DFT results

cubic BaF2 in Fm-3m by DFT (PBE) -> computed band-gap energy 6.64 eV; vs experimental value: band gap = 10.5 eV